DFT results

DD-PBE0 gives Ga2Te5 (I4/m) (+2.4% biaxial strain in the (001) plane) a theoretical smallest direct gap of 1.616 eV. In the lab, Ga2Te5 (I4/m) shows a smallest direct gap of 1.36 eV (film, optical absorption corrected for scattering).

GGA-PBEsol gives Ca4N2HCl (R-3m) a bulk modulus of 59 GPa.

r²SCAN gives delafossite ScCuO2 (R-3m) (+1.5% biaxial strain in the (11-20) plane, other dimensions held) a lowest optical phonon at the zone centre (negative if imaginary) of 138.7 cm⁻¹.

LDA gives YCr2Ga2C (P4/mmm) a formation energy of -0.37 eV per atom.

LDA gives Hg4SSeTe2 (R3m) a volume of 30.5 Å³ per atom.

LDA predicts that VPd2Au (P4/mmm) (remark: doubtful: it includes the strain energy of another functional's geometry) has a formation energy of -0.21 eV per atom.

HISS+SOC gives In3AlN3P (P3m1) a theoretical band gap of 0.00 eV.

GGA-PBEsol gives Sc3S4 (I4/mmm) (+1.6% biaxial strain in the (100) plane) an electron-phonon coupling constant λ of 0.267 and an electrons' mean free path at 300 K of 8.997 nm.

SOGGA gives BaAg2Br8 (I422) (+2% uniaxial strain along [110]) a volume of 30.9 Å³ per atom.

HSE predicts that Ba2HfMnO6 (Fm-3m) (remark: not the ground state; without LO-TO splitting) has a highest zone-center phonon of 769 cm⁻¹.

GGA-PBEsol predicts that Pt4Pd6LiCu (I4/mmm) has a volume of 14.1 Å³ per atom.

PET-OMat-S (machine-learned potential) predicts that Cd2YSnN (P4/mmm) has a bulk modulus of 70 GPa.

HSE predicts that SnSi4Ge2C (Pm) has a formation energy of 0.30 eV per atom.

HSE03+SOC predicts that Lu2GeMoO8 (I-4) has a theoretical band gap of 3.74 eV.

r2SCAN+rVV10 gives CaAuAg (Imma) a formation energy of -0.46 eV per atom.

rVV10 gives Bi2P2Te4I3Br (Cm) a hole mass (harmonic mean over directions) of 0.672 m_e, a shear modulus (Hill average) of 10.03 GPa, a Young's modulus (Hill average) of 26.22 GPa, a highest zone-centre vibration of the computed cell of 260.9 cm⁻¹, an energy of mixing from BiPTe2I2 and BiPTe2Br2 in the Pm structure of 2.416 meV/atom and a Poisson's ratio (Hill average) of 0.307.